Computed values

1. orthorhombic ScHSSe (space group Cmc21): DFT-LDA harmonic average of the effective mass of holes over crystal directions 0.459 m_e
2. defect chalcopyrite MnGa2Se4, +1% uniaxial strain along [001]: TPSS maximum local spin moment 4.293 μ_B, total energy per atom referenced to zero strain 0.227 meV atom⁻¹, uniaxial stress (tension positive) 0.296 GPa; vs lab value: unstrained MnGa2Se4 (I-4): ordered moment = 4.8 μB (for Mn, neutron powder diffraction at 4.2 and 3 K)
3. rhombohedral LaGaO3 (space group R-3c), at 4.5 GPa: HSE06 hybrid DFT lattice parameter along the a axis 5.492 angstrom, cell length c 13.22 angstrom, density 7.405 g/cm³, average nearest-neighbor distance 2.049 angstrom, minimum first-shell coordination distance d_min of Ga 1.962 angstrom, longest center-to-vertex distance in the Ga coordination polyhedron 1.962 angstrom; vs lab value: LaGaO3 (high-temperature, LaAlO3 type, R-3c) at ambient pressure: a = 5.579, c = 13.54 Å (high-temperature phase, hexagonal axes); LaGaO3 (perovskite, Pnma) at ambient pressure: density = 7.208 g/cm³ (from unit-cell volume)
4. rhombohedral Ba3RuS6 (space group R-3c): r2SCAN meta-GGA formation energy -1.37 eV/atom
5. Cs2ScI5 (space group P4/mmm), +1.5% uniaxial strain along [001], other dimensions held: optB86b-vdW (remark: doubtful) harmonic average of the effective mass of holes over crystal directions 0.971 m_e
6. hexagonal HfNi7 (space group P-6m2): PET-OMat-S (machine-learned potential) elastic modulus C44 57.66 GPa, Poisson's ratio (Hill) 0.341, vL (polycrystal) 5.157 km/s, transverse acoustic velocity vT in polycrystalline form 2.536 km/s, θD from elastic constants 372.3 K
7. rhombohedral Y3Co7Pt2 (space group R-3m): DFT (PBEsol) elastic modulus C13 104.0 GPa, elastic modulus C33 245.3 GPa, elastic modulus C44 37.12 GPa, maximum local spin moment 1.331 μ_B, Poisson's ratio (Hill) 0.360, vL (polycrystal) 4.692 km/s
8. BaCaSnBiO6 (space group F-43m): DFT (PBEsol) cell volume per atom 14.9 Å^3/atom